crystal; symmetry; case; experiment; method; remark; result
trigonal CaLa₃Al₈; P3m1; -; -; PET-MAD-S 1.6 (machine-learned potential); -; lowest ω_opt(Γ) (< 0 if imaginary) 79.92 1/cm
CsCaCO3F; P-6m2; on the lattice of CsPbCO3F; -; DD-r²SCANH; -; calculated E_g 8.27 eV
tetragonal Ba₄LiZn; P4/mmm; -; -; HSE06; -; "elastic modulus C33 19.12 GPa; elastic modulus C44 8.85 GPa; ν_VRH 0.228; aggregate compressional wave velocity V_P 2.408 km/s; transverse sound velocity v_t of the polycrystalline aggregate 1.429 km/s; Debye temperature from elastic constants 129.6 K"
cubic CdYAuGa; F4̄3m; -; -; M11-L; -; calculated E_g 0.00 eV
CdZn4STe4; I-4; -; -; PBEsol; -; volume 27.0 Å^3/atom
tetragonal NbZr₄Zn₃; P4/mmm; -; -; LDA; doubtful: it includes the strain energy of another functional's geometry; heat of formation -0.21 eV/atom
WMoO6; R3m; at 8 GPa; -; MACE-MPA-0 (machine-learned potential); -; lowest ω_opt(Γ) (< 0 if imaginary) -112.4 1/cm
monoclinic Cs₃LaIn₂S₆; Cm; -; -; PET-OMat-S (machine-learned potential); without LO-TO splitting; highest-frequency Γ mode without LO–TO splitting 259 1/cm
tetragonal IrIn₆; P4/mmm; (110) in-plane biaxial strain of +3%, no out-of-plane cell relaxation; -; PBEsol; without LO-TO splitting; highest-frequency Γ mode without LO–TO splitting 146 1/cm
orthorhombic Mo₄Pt₃Ir; Cmm2; -; -; rev-vdW-DF2; -; calculated E_g 0.00 eV
Zn2Ga2Sn2Sb5As; C2; -; -; PET-OMat-S (machine-learned potential); -; "polycrystalline shear modulus in the Voigt-Reuss-Hill approximation 21.70 GPa; E_Hill 55.52 GPa; ν_VRH 0.279; aggregate compressional wave velocity V_P 3.644 km/s; transverse sound velocity v_t of the polycrystalline aggregate 2.018 km/s; Debye temperature from elastic constants 213.2 K"
RbSrCO3F; P-6m2; +2% biaxial strain in the (10-10) plane; unstrained RbSrCO3F (P-6m2): volume 16.65 Å³/atom (293 K, diffraction); r2SCAN; -; volume 17.1 Å^3/atom
monoclinic ordered Ba₀.₅Sr₀.₅Ge₂Sb₂; P2/m; -; -; r²SCAN+rVV10; -; volume 29.0 Å^3/atom
orthorhombic Sr₂K₂AsPO₈; Amm2; -; -; PBEsol; -; ε_s 12.0
orthorhombic CsYZnSe₃; Cmcm; in the unit cell of CsYCdSe₃; unstrained CsYZnSe3 (orthorhombic, Cmcm): optical gap 2.29 eV ((001) face); r²SCAN50; -; calculated lowest direct bandgap 5.670 eV
rhombohedral Ba₃NiO₄; R3̄c; under uniaxial strain of +1.2% in the [112̄0] direction; -; HSEsol; -; volume 17.8 Å^3/atom